Calculated properties

Formula & Space group & System & measured & Method & Remark & Result \\
\hline
La2Y2Sc3AlO12 & P-4 & - & - & PBE & doubtful & directional harmonic mean hole mass ⟨1/m$_{h}$*⟩⁻¹ 1.017 mₑ \\
InB$_{2}$PAs$_{2}$ & P3m1 & B-site Si (next to 4 As), sublattice concentration 1/8 & - & PBEsol & - & N(E) within ~0.4 eV of E$_{F}$ 0.198 states/eV per atom \\
PtNiGa$_{2}$ & P4/mmm & (110) surface plane, slab thickness = 8.5 Å & - & revPBE & doubtful & N(E) within ~0.2 eV of E$_{F}$ 0.497 states/eV per atom \\
TiMo3S4Te4 & P3m1 & neutral Te-on-S antisite (site 1 of 4), 36-atom cell & - & PBE & - & N(E) within ~0.4 eV of E$_{F}$ 0.367 states/eV per atom \\
R8 Si & R-3 & (11-20) surface, 16.4 Å film, hydrogen-capped & - & LDA & - & E$_{vac}$ − E$_{VBM}$ 4.5 eV \\
beta-quartz germanium dioxide & - & - & GeO2 (P42/mnm): volume = 9.20 Å³/atom (diffraction) & PBEsol & - & cell volume per atom 16 Å3/atom \\
Cd2HgZn2S5 & R3m & Ag substituting for Zn (site 2 of 2), 1 in 8 & - & r²SCAN+D3(BJ) & doubtful: it includes the strain energy of another functional's geometry & ΔE$_{sub}$ 2.4 eV \\
CuZnAl$_{4}$ & I422 & (100) surface plane, slab thickness = 6.2 Å & - & PBEsol & - & vacuum work function 4.4 eV \\